Simulation summary

Q: What does LAK give for the In_{Sn} defect in monoclinic SnGeTe₂ (space group No. 8) (sublattice concentration 1/9) (remark: doubtful: it includes the strain energy of another functional's geometry)?
A: The substitution energy is -0.06 eV.

Task: estimate the DFT (LDA) result for an orthorhombic W₂MoSi₆(001) slab (space group No. 71) (4.8 Å thick) (remark: doubtful: it includes the strain energy of another functional's geometry).
Answer: surface energy 3.12 J/m²

Q: What does RPBE+D3 give for a neutral Au-on-P antisite in Li2AuP (space group P-3m1) (under +1.2% of biaxial strain in the (0001) plane (on the ordered crystal's own axes), 72-atom cell)?
A: The density of states within about 0.4 eV of the Fermi level is 0.119 states/eV per atom.

Q: What does DFT-PBE give for an isolated sheet of rhombohedral Ga₂SeS (space group No. 160) (number of layers: 3) (remark: doubtful)?
A: The ionization potential is 4.86 eV.

Q: What does DFT (LDA) give for a NiAs-type CrSb(10-10) slab (3.5 Å thick) (remark: doubtful: it includes the strain energy of another functional's geometry)?
A: The surface energy is 1.26 J/m².

Q: What does DFT-PBEsol give for a tetragonal TiMoC(100) slab (space group No. 119) (6.3 Å thick)?
A: The work function is 4.05 eV.

Q: What does PW91 give for an isolated sheet of GeSe?
A: The electron affinity is 3.63 eV.

Task: estimate the DFT-PBE result for a trigonal Cd₃Se₂Te(11-20) slab (space group No. 156) (6.6 Å thick).
Answer: electron affinity 3.91 eV

Q: What does DFT-PBEsol give for a neutral Si vacancy (next to 2 Si, 3 Ti and 4 Zr) in ZrTiSi2 (space group P21/m) (32-atom cell)?
A: The density of states within about 0.4 eV of the Fermi level is 0.508 states/eV per atom.

Task: estimate the DFT-PBEsol result for a (111) surface slab of Na₂S (thickness ≈ 11 Å, Li substituted for the outermost Na).
Answer: electron affinity 2.46 eV

Q: What does HSE06@PBE give for an isolated sheet of Hf₂ZrS₄Te₂?
A: The electron affinity is 4.64 eV.

Task: estimate the DFT-PBE result for the (11-20) surface of theta-TaN (space group P-6m2) (7.4 Å film).
Answer: mean distance to the nearest neighbour 2.152 Å, distance between the film's outermost nuclei 5.719 Å and shortest distance between two atoms 2.064 Å

Task: estimate the WC result for the neutral Niᵢ defect in rhombohedral Zr₂PtNiSn₂ (space group No. 160) (24-atom host supercell, chemical potentials taken from the elemental phases) (remark: doubtful: it includes the strain energy of another functional's geometry).
Answer: defect formation energy 0.64 eV

Q: What does MACE-MPA-0+D3(BJ) (machine-learned potential) give for rhombohedral Sb₂Se₃ (space group No. 166)?
A: The volume is 26.1 Å³ per atom.
When Sb2Se3 (Pnma) is measured, the volume is 26.92 Å³/atom (diffraction).

Task: estimate the DFT-PBEsol result for a rhombohedral ZnAl₃C₃(11-20) slab (space group No. 160) (6.8 Å thick).
Answer: work function 4.92 eV

Q: What does DFT-PBEsol give for an orthorhombic PtSi(100) slab (space group No. 62) (11.2 Å thick)?
A: The surface energy is 1.74 J/m².

Task: estimate the DFT-PBEsol result for the neutral V_{N} defect in H-phase Ti₂AlN (supercell size: 32 atoms).
Answer: mean outward shift of the defect site's first shell of neighbours 0.053 Å and largest shift of a host atom 0.055 Å

Q: What does DFT-r2SCAN give for the neutral V_{Ba} defect in MgCu2-type BaRh₂ (supercell size: 24 atoms)?
A: The mean outward shift of the defect site's first shell of neighbours is -0.148 Å and the largest shift of a host atom is 0.152 Å.

Q: What does DFT-PBEsol give for an orthorhombic TiMo(010) slab (space group No. 67) (9.1 Å thick)?
A: The calculated band gap is 0.00 eV.

Task: estimate the MACE-MPA-0+D3(BJ) (machine-learned potential) result for trigonal In₂SeS (space group No. 164).
Answer: volume 28.8 Å³ per atom

Q: What does WC give for OsRuAl4 (space group C2/m) (remark: doubtful: the gap is so narrow that the bands may be crossed or inverted)?
A: The calculated band gap is 0.02 eV.

Q: What does DFT-r2SCAN give for an isolated sheet of orthorhombic Ge₂SSe (space group No. 26) (number of layers: 2) (remark: doubtful)?
A: The electron affinity is 3.36 eV.

Task: estimate the DFT-r2SCAN result for an isolated sheet of monoclinic Hf₂PS₂Cl (space group No. 6) (number of layers: 4) (remark: doubtful).
Answer: ionization potential 5.61 eV

Q: What does DFT-PBEsol give for Ga substituting for Si in β-tin Si (space group I41/amd) (1 in 32)?
A: The density of states within about 0.4 eV of the Fermi level is 0.371 states/eV per atom.